Computed values

Within HSE, Sb3O4F (Cc) is found to have a computed VBM–CBM gap of 3.55 eV.
Within HSE, C9H13FN6O3 (P-1) is found to have a computed VBM–CBM gap of 4.05 eV.
CuMnFeTe4 (P4_122) was studied in HSE, where its computed VBM–CBM gap equals 0.00 eV.
Ag2FeGeSe4 (Pmn2_1) was studied in HSE, where its computed VBM–CBM gap equals 1.31 eV.
Within r2SCAN+U, Ce6NbO12 (R-3) is found to have a computed VBM–CBM gap of 0.00 eV.
Rh3InAl2 (P4/mmm) was studied in r²SCAN, where its computed VBM–CBM gap equals 0.00 eV.
Within HSE, Rb2AgCaCl5 (Cmc2_1) is found to have a computed VBM–CBM gap of 4.62 eV.
Within HSE, TlSrAlF6 (Imma) is found to have a computed VBM–CBM gap of 6.46 eV.
Within r²SCAN, Y4Ru3Cu (P4/mmm) is found to have a computed VBM–CBM gap of 0.00 eV.
Within r²SCAN, CrFeAs (F-43m) is found to have a computed VBM–CBM gap of 0.00 eV. Experiment gives CrFeAs (P-62m) a band gap of 0 eV (metallic, no gap).
Li2CeCoO4 (I-42m) was studied in HSE, where its computed VBM–CBM gap equals 2.46 eV.
BaCdF4 (Cmc2_1) was studied in r²SCAN, where its computed VBM–CBM gap equals 4.61 eV.
PbSnTe2 (R3m) was studied in HSE, where its computed VBM–CBM gap equals 0.52 eV.
Rb3GeF7 (R-3m) was studied in r²SCAN, where its computed VBM–CBM gap equals 5.25 eV.
C18H20N2NiO4 (P-1) was studied in HSE, where its computed VBM–CBM gap equals 3.25 eV.
Sr2YS3 (Fddd) was studied in r2SCAN+rVV10, where its computed VBM–CBM gap equals 0.00 eV.
Within HSE, BaTeCl6 (C2/m) is found to have a computed VBM–CBM gap of 2.68 eV.
Ba3SiN3H (Cmce) was studied in HSE, where its computed VBM–CBM gap equals 2.30 eV.
YIr2GaB (Cmcm) was studied in r²SCAN, where its computed VBM–CBM gap equals 0.00 eV.
Within HSE, RbLiCoO3 (Cmcm) is found to have a computed VBM–CBM gap of 1.89 eV.
Within r2SCAN+rVV10, C13H10N4S (C2/c) is found to have a computed VBM–CBM gap of 1.54 eV.
Within r²SCAN, V2Sb (I4/mmm) is found to have a computed VBM–CBM gap of 0.00 eV.
Within HSE, Zn(IO3)(OH) (Cc) is found to have a computed VBM–CBM gap of 4.97 eV.
Within HSE, C12H13N3O3 (P-1) is found to have a computed VBM–CBM gap of 2.30 eV.